compound, space group, functional, average volume per atom [Å³ per atom], measured
Er6CsCI12, R-3, r²SCAN, 37.0, volume 36.84 Å³/atom (diffraction)
Bi12SiO20, I23, r²SCAN, 15.8, volume 15.63 Å³/atom (diffraction)
Cd3Mg2TeS4, I-4m2, r2SCAN+rVV10, 25.6, -
Zn8Cu16Ge8OS31, Cm, r2SCANh, 18.3, -
LiTl2CuSe4, I-4, HSE06, 26.4, -
Bi2Ag2Ca, P4/nmm, r²SCAN, 27.5, -
SnBeCu2Te4, I-4, r²SCAN, 27.1, -
Zr5Sn3Se, P63/mcm, r²SCAN, 21.6, -
Ni4La3P4O2, I4/mmm, r²SCAN, 16.3, -
NiZr2As2, P6_3/mmc, r²SCAN, 17.5, -
PdNiP, P-62m, r²SCAN, 12.5, -
Al10MgO16, Cm, r²SCAN, 9.2, -
La2Mn6Rh7SbO24, P-1, HSE06, 10.7, -
Be2Mo5B4, Cmmm, r²SCAN, 10.2, -
AlGa2InO6, C2/c, r2SCAN+rVV10, 10.9, -
TaNd3O7, Cmcm, r²SCAN, 14.4, "TaNd3O7 (C2221): volume 14.38 Å³/atom (298 K, diffraction)"
CuCa5O6, C2/m, r2SCAN+U, 13.1, -
YCoGa5, P4/mmm, r²SCAN, 16.9, -
ZrRu3O8, Immm, r²SCAN, 11.2, -
Ca12SeO11F12, P1, r²SCAN, 13.7, -
pyrochlore Mn2Tl2O7, -, HSE06, 10.9, -
La2I2Br, R-3m, r2SCAN+rVV10, 35.7, -
TiCaO3, R-3, HSE06, 12.1, TiCaO3 (Pnma): volume 11.18 Å³/atom (diffraction)
Sc5Si4, Pnma, PBEsol, 18.4, -
MgSeO4, Cmcm, optB86b-vdW, 12.2, -
Na2SnO6H6, R-3, r2SCAN+rVV10, 9.2, -
ZrAg16Si7S24, P1, r2SCANh, 21.8, -
Ba8Zn7TcC8O24F16, P-6, PBE0, 12.8, -
KNa2GdBr6, R3, r²SCAN, 33.5, -
LiPt3B, P-62m, r²SCAN, 13.8, volume 13.63 Å³/atom (diffraction)
Ru3Sc2Si4, C2/c, r²SCAN, 14.7, "volume 14.74 Å³/atom (293 K, diffraction)"
TiSrGeO5, P2_1/c, r2SCAN+rVV10, 12.6, volume 12.75 Å³/atom (diffraction)